Calculated properties

We ran GFN1-xTB (tight binding) on B1 InP and found that its cell volume per atom is 20.1 Å³ per atom. When InP (F-43m) is measured, the volume is 25.41 Å³/atom (diffraction).
We ran DFT-PBE on Sr2PtO2S2 (Imm2) (uniaxial strain ε = -1% along [001]) (remark: doubtful) and found that its DOS near EF (about ±0.2 eV) is 0.144 states/eV per atom.
When CoAuCuIn (F-43m) is calculated with DFT (LDA) (remark: doubtful), the net spin moment is 0.12 μB/atom.
When GeCSi10 (Cm) (+3.38% shear strain between [010] and [001]) is calculated with DFT-PBE, the lowest Γ-point phonon frequency excluding acoustic modes (imaginary reported as negative) is 104.7 cm-1.
When ordered W0.5Mo0.5Ge0.5Si1.5 (Amm2) (uniaxial strain ε = -2.25% along [001]) is calculated with PW91 (remark: doubtful), the DOS near EF (about ±0.2 eV) is 0.093 states/eV per atom.
We ran TPSS on CsCl-type ScRu (under 16 GPa pressure) and found that its calculated Eg is 0.00 eV.
We ran DFT-HSE06 on ordered MgSn0.5Si0.5O3 (R3) (lattice parameters set to Mg2GeSiO6 values) and found that its calculated Eg is 5.73 eV.
We ran DFT-PBEsol on Mg2SiO4 (P-3m1) (-3% biaxial strain in the (10-10) plane) and found that its strain energy is 16.00 meV atom⁻¹ and its average in-plane normal stress (+ tensile, − compressive) is -8.268 GPa.
We ran DFT-r2SCAN on Si2CGe (P-6m2) (remark: doubtful: it includes the strain energy of another functional's geometry) and found that its E_f is 1.24 eV per atom.
We ran DFT-PBEsol on TaW4C5 (P-6m2) (+1.5% biaxial strain parallel to (0001)) and found that its cell volume per atom is 10.8 Å³ per atom.
We ran DFT-r2SCAN on GaAl2B3P6 (P3m1) and found that its harmonic mean of the directional hole effective masses is 0.369 m_e.
When Cr3Si-type Nb3Os is calculated with DFT-PBE, the DOS near EF (about ±0.2 eV) is 0.670 states/eV per atom.
We ran GFN1-xTB (tight binding) on ordered MoS0.25Se1.75 (Cm) (under 4 GPa pressure) and found that its calculated minimum vertical band gap is 1.214 eV.
When ordered ZnS0.25Se0.25Te0.5 (P4/mmm) is calculated with RPBE, the DOS near EF (about ±0.2 eV) is 0.308 states/eV per atom.
When HfSnSi2O8 (I-4m2) is calculated with SevenNet-0 (machine-learned potential), the elastic constant C44 is 83.76 GPa, the Poisson's ratio from the Hill-averaged bulk and shear moduli is 0.304, the vL (polycrystal) is 7.338 km/s, the S-wave velocity of the polycrystalline material is 3.894 km/s and the Debye temperature from elastic wave velocities is 581.5 K.
When PAsO4 (Pnma) is calculated with r2SCAN+rVV10, the harmonic mean of the directional hole effective masses is 3.529 m_e.
When Co2NiCu2Al5 (P4mm) (under biaxial strain of +1.5% in the (001) plane, other dimensions fixed) is calculated with SevenNet-l3i5 (machine-learned potential), the strain energy is 5.692 meV atom⁻¹ and the average in-plane normal stress (+ tensile, − compressive) is 4.667 GPa.
When CoPtNi (I4mm) is calculated with DFT-r2SCAN, the net spin moment is 1.02 μB/atom.
We ran PBE+D2 on ordered Sc0.75In0.25N (Pm-3m) (-2.4% biaxial strain parallel to (001)) and found that its me* is 0.31 m_e.
We ran DFT-r2SCAN on InSe (I4/mcm) and found that its volumetric mass density is 5.681 g/cm³, its mean nearest-neighbor separation is 2.819 angstrom, its unit-cell parameter a is 8.150 angstrom, its lattice parameter c is 6.822 angstrom and its average distance from the In site to its first coordination shell is 3.216 angstrom. Experimentally, InSe (phase not stated) has a density of 5.55 g/cm³.
When LiPd2FeO4 (C2/m) (+3% biaxial strain in the (010) plane, other dimensions held) is calculated with DFT-PBEsol, the net spin moment is 0.28 μB/atom.
We ran DFT (LDA) on HfPtS4 (P2/m) (-1.6% uniaxial strain along [001]) and found that its calculated Eg is 0.51 eV.
When inverse spinel Fe3O4 is calculated with DFT-r2SCAN, the net spin moment is 0.57 μB/atom. When it is measured, the saturation moment per atom is 0.586 μB (inverse spinel, low temperature).
When Ca3PbF8 (P4/mmm) is calculated with PET-MAD-S 1.6 (machine-learned potential), the K0 is 81 GPa.
We ran DFT-PBE on Cu6Cr2O8BrCl (P4mm) and found that its cell volume per atom is 13.0 Å³ per atom.
We ran PBE+D3(BJ) on W3ReSe8 (P-6m2) (+0.8% uniaxial strain along [11-20]) and found that its DOS near EF (about ±0.4 eV) is 0.245 states/eV per atom, its spin polarization near the Fermi level is 18.63 %, its largest single-site spin moment (m_max) is 0.347 Bohr magnetons, its strain energy is 0.462 meV atom⁻¹ and its tension-positive uniaxial stress is 1.065 GPa.
We ran DFT-HSE06 on ordered PbHf0.5Ti0.5O3 (Pmm2) and found that its calculated Eg is 3.51 eV.
We ran r2SCAN+SOC on TaNb2HfC3 (R3m) and found that its DOS near EF (about ±0.2 eV) is 0.471 states/eV per atom.
We ran DFT-PBEsol on HgZn2SeTe2 (Imm2) and found that its E_f is -0.35 eV per atom.
We ran DFT (LDA) on Fe2Co2N (P4/mmm) and found that its calculated Eg is 0.00 eV.
When TiZn2 (P63/mmc) is calculated with SevenNet-0 (machine-learned potential), the E_f is -0.21 eV per atom.
When Ni2AgIn (P-6m2) is calculated with DFT-PBEsol, the DOS near EF (about ±0.4 eV) is 0.734 states/eV per atom.